Computed values

PET-MAD-S 1.6 (machine-learned potential) gives AgPbSi in P63/mmc a volume per atom of 21.9 Å^3/atom.
r2SCAN predicts that B2 CoGa in Pm-3m (-4.5% biaxial strain in the (001) plane) has a volume per atom of 11.3 Å^3/atom. Measurements on unstrained CoGa (Pm-3m) find a volume of 11.92 Å³/atom (diffraction).
PBEsol predicts that RbKSe3 in #36 (at the lattice parameters of RbKS3) has a hole eff. mass (directional harmonic avg.) of 0.881 m_e.
GFN1-xTB (tight binding) gives InGaAlAs3 in #156 a VRH shear modulus G of 18.40 GPa, a VRH-averaged elastic modulus E of 50.10 GPa, a single-crystal elastic constant C11 of 92.72 GPa, a single-crystal elastic constant C12 of 45.02 GPa, a single-crystal elastic constant C13 of 42.30 GPa and a single-crystal elastic constant C33 of 97.01 GPa.
PBE gives Fe3Co2Ni in Cmmm (-0.75% biaxial strain in the (010) plane) a DOS near EF (about ±0.2 eV) of 1.017 states/eV per atom, an electron spin polarization in an energy window around EF of -72.07 %, a largest local magnetic moment (spin contribution) of 2.732 μ_B, an E_strained − E_unstrained of 1.418 meV per atom and a mean in-plane stress σ∥ (positive = tensile) of -2.436 GPa.
PBE predicts that GeSi3 in P3m1 (-1% biaxial strain in the (10-10) plane) has a lattice parameter c of 6.381 angstrom, a mass density of 3.111 g/cc, an average nearest-neighbour interatomic distance of 2.373 angstrom, a shortest bond length from Si to its first coordination sphere of 2.364 angstrom, a longest Si–neighbour distance in the first coordination sphere of 2.422 angstrom and an εzz (z normal to the (10-10) plane) of 0.451 %.
LDA+U predicts that H4MnO2Br2 in #12 (uniaxial strain ε = +3% along [010]) (remark: not the ground state) has a total magnetic moment per atom of 0.56 μB/atom.
LAK gives a 2D form of MoS2 (biaxial in-plane strain ε = +2%) an E_strained − E_unstrained of 11.81 meV per atom and an average in-plane stress (tensile positive) of 3.026 N/m.
PBE predicts that CdSc2O4 in #227 (remark: doubtful: it includes the strain energy of another functional's geometry) has a formation energy from the elements of -2.82 eV/atom.
PBE gives δ′-Ti2N in #141 (+2% equibiaxial strain in (100)) a theoretical band gap of 0.00 eV.
PBE predicts that LaNi4Sn2 in #140 has a lattice parameter a of 7.743 angstrom and a lattice parameter c of 7.960 angstrom.
GLLB-SC gives Sr2CP2Cl2 in #12 (-3% biaxial strain in (001), no Poisson relaxation) (remark: doubtful) an average electron effective mass of 2.77 m_e.
PBEsol predicts that a 2D form of Sc2SeTe2 (uniaxial strain εyy = +2.4%, y in-plane and ⊥ shortest lattice vector) has an E_vac − E_CBM of 4.77 eV.
PBE predicts that Li4TiO4 in #63 (uniaxial strain ε = +0.5% along [001]) has an E_strained − E_unstrained of 0.086 meV per atom and a σ_uniaxial (tensile > 0) of 0.609 GPa.
vdW-DF-cx predicts that Li4PCl in R-3m (-4.5% biaxial strain in the (0001) plane, other dimensions held) has an E_strained − E_unstrained of 21.53 meV per atom and a mean in-plane stress σ∥ (positive = tensile) of -4.534 GPa.
PET-OMat-S (machine-learned potential) predicts that B2 MnRh has a VRH shear modulus G of 85.22 GPa, a VRH-averaged elastic modulus E of 213.8 GPa, a single-crystal elastic constant C11 of 247.6 GPa, a single-crystal elastic constant C12 of 93.77 GPa, a single-crystal elastic constant C44 of 91.26 GPa and a Voigt-Reuss-Hill Poisson ratio ν_VRH of 0.254.
PBEsol predicts that Sc2InAlN4 in R-3m (R-3m order with 20% unlike pairs) has a volume per atom of 10.8 Å^3/atom.
MACE-MPA-0 (machine-learned potential) predicts that Fe2PtCo in Pmmm has a lowest optical phonon frequency at Γ (imaginary shown as negative) of 115.5 cm⁻¹.
LDA predicts that 1T-SnSe2 in P-3m1 (-2.25% uniaxial strain along [0001]) (remark: doubtful: the gap is so narrow that the bands may be crossed or inverted) has a theoretical direct gap Eg,dir of 0.490 eV. When unstrained SnSe2 (P-3m1) is measured, the smallest direct gap is 1.62 eV (optical measurement).
LDA gives Ag2AuSn in #156 a volume per atom of 18.4 Å^3/atom.
MS2 predicts that face-centered cubic Pt has a volume per atom of 14.9 Å^3/atom. Experiment gives it a volume of 15.09 Å³/atom (diffraction).
PBEsol predicts that BaSrTi2O6 in #6 (+2.4% equibiaxial strain in (100)) (remark: doubtful) has a hole eff. mass (directional harmonic avg.) of 1.230 m_e.
PBE gives Ru2PtNiGe4 in #6 (+1.6% equibiaxial strain in (001)) a lattice parameter a of 5.794 angstrom, a lattice parameter b of 3.311 angstrom, a lattice parameter c of 6.412 angstrom, a mass density of 10.08 g/cc, an average nearest-neighbour interatomic distance of 2.461 angstrom and a shortest bond length from Ge to its first coordination sphere of 2.417 angstrom.
PBE gives Pt3Ga2Sn2 in #8 a volume per atom of 19.6 Å^3/atom.
PBEsol gives TiNbMo2 in #225 a bulk modulus B of 207 GPa.
PET-MAD-S 1.6+D3(BJ) (machine-learned potential) predicts that CsYF4 in R-3m has a single-crystal elastic constant C44 of 26.57 GPa, a Voigt-Reuss-Hill Poisson ratio ν_VRH of 0.307, a longitudinal wave velocity of the polycrystalline aggregate of 4.483 km s⁻¹, a transverse sound velocity vt of the polycrystalline aggregate of 2.365 km s⁻¹ and an elastic Debye temperature θD of 299.4 K.
MACE-MPA-0 (machine-learned potential) predicts that Nb2Se3Te in #156 (remark: doubtful: it includes the strain energy of another functional's geometry) has a formation energy from the elements of -0.72 eV/atom.
LDA gives Ni6GaBi in #25 a DOS near EF (about ±0.2 eV) of 0.822 states/eV per atom.
PET-OMAD-S (machine-learned potential) gives TiSi in #65 a VRH shear modulus G of 50.12 GPa, a VRH-averaged elastic modulus E of 133.7 GPa, a Voigt-Reuss-Hill Poisson ratio ν_VRH of 0.334, a longitudinal wave velocity of the polycrystalline aggregate of 6.700 km s⁻¹, a transverse sound velocity vt of the polycrystalline aggregate of 3.346 km s⁻¹ and an elastic Debye temperature θD of 462.8 K. In the lab, TiSi (Pnma) shows a Young's modulus of 264 GPa (polycrystal, nanoindentation at 50 mN).
PBE gives WRhCd2 in #225 (at the lattice parameters of MnRhCd2) an average nearest-neighbour interatomic distance of 2.816 angstrom and a ⟨d⟩ from the W site to its 8 NNs of 2.816 angstrom.
PBEsol predicts that WO3 in #113 (uniaxial strain ε = +1.5% along [110]) has a volume per atom of 14.0 Å^3/atom. As measured, unstrained WO3 (P21/c) has a volume of 13.22 Å³/atom (diffraction).
optB88-vdW gives klockmannite CuSe (uniaxial strain ε = +1.6% along [0001]) a DOS near EF (about ±0.4 eV) of 0.326 states/eV per atom.